DFT results

Calculations on a two-dimensional structure of MoSeTe (P-3m1) (3 layers) with HSE06@PBE (remark: doubtful) yield an electron affinity of 3.36 eV.
With DFT-HSE06, we obtain for a (100)-cut slab of Al5As2P3 (about 8 Å thick ({110} on the underlying cubic axes), with N for the outermost As) an electron affinity of 3.61 eV.
Calculations on the (100) surface of Zn2CdO3 (Cmc21) (15.4 Å film) with DFT-PBE yield an electron affinity of 5.54 eV.
Calculations on a two-dimensional structure of GeSe2Sn (Pmc2_1) (3 layers) with DFT-PBEsol (remark: doubtful) yield an electron affinity of 4.37 eV.
With PBE+D3(BJ), we obtain for a (001) film of SrH2 (about 14 Å thick, with Br for the outermost H) an electron affinity of 2.64 eV.
Calculations on a (11-20)-oriented MgO2Zn surface (R-3m) (4.5 Å film) with DFT-PBE yield an electron affinity of 3.57 eV.
Calculations on a two-dimensional structure of RhS4Sb with DFT-PBEsol yield an electron affinity of 5.51 eV.
With vdW-DF-cx, we obtain for a (100)-oriented In4S5Se surface (C2) (14.6 Å film) an electron affinity of 5.41 eV.
Calculations on a (11-20)-oriented Cd3MgTe5Zn surface (R3m) (9.0 Å film) with PBEsol+D3(BJ) yield an electron affinity of 3.49 eV.
As measured, BN (cubic, F-43m) has an electron affinity of -0.3 eV. Calculations on a two-dimensional structure of BN (P-6m2) (3 layers) with r²SCAN+rVV10 yield an electron affinity of 1.05 eV.
With HSEsol, we obtain for a (100)-oriented As3Ga2In surface (Imm2) (8.1 Å film) an electron affinity of 3.77 eV.
Experiment gives OZn (hexagonal, P63mc) an electron affinity of 4.57 eV. With DFT-PBE, we obtain for a (001)-oriented B1 OZn surface (8.5 Å film) an electron affinity of 4.59 eV.
Calculations on a (11-20)-oriented Pb2STe surface (R-3m) (8.7 Å film) with DFT (LDA) yield an electron affinity of 3.92 eV.
With HSE06@PBE, we obtain for a (010)-oriented Al2GeO7Si surface (Cm) (7.8 Å film) an electron affinity of 4.04 eV.
With HSE06@PBE, we obtain for the (010) surface of AlGaAs2 (Cm) (4.0 Å film) an electron affinity of 3.43 eV.
With PBE+D3, we obtain for a sheet of In2SeS (R3m) (3 layers) (remark: doubtful) an electron affinity of 5.08 eV.
With DFT-PBE, we obtain for the (11-20) surface of SnSi5 (P3m1) (4.0 Å film, hydrogen-capped) an electron affinity of 3.01 eV.
Calculations on a (11-20)-oriented C2HfSi surface (R3m) (9.8 Å film) with DFT-r2SCAN yield an electron affinity of 2.78 eV.
With LAK, we obtain for the (11-20) surface of Mg2CdZnS4 (R-3m) (9.2 Å film) an electron affinity of 3.97 eV.
Experiment gives SeSn (orthorhombic (GeS-type, Pnma)) an electron affinity of 4.03 eV ((100) face, photoemission plus optical absorption). With DFT-PBE, we obtain for a (110)-oriented rock salt SeSn surface (4.2 Å film) an electron affinity of 3.59 eV.
With DFT-PBE, we obtain for a (11-20)-oriented AgGaO2 surface (P3m1) (4.6 Å film) an electron affinity of 4.80 eV.
With WC, we obtain for a (11-20)-oriented C2K2Pd surface (P-3m1) (10.4 Å film) an electron affinity of 1.51 eV.
With DFT-PBE, we obtain for the (10-10) surface of In5GaP6 (P31m) (18.7 Å film) an electron affinity of 4.15 eV.
Calculations on the (010) surface of GaAlN2 (Cm) (7.9 Å film) with DFT-PBE yield an electron affinity of 3.49 eV.